First-principles data

SrAl2B2O7 [R32]
functional: PET-MAD-S 1.6 (machine-learned potential)
V/N: 14 Å^3/atom
measured: volume 13.84 Å³/atom (diffraction)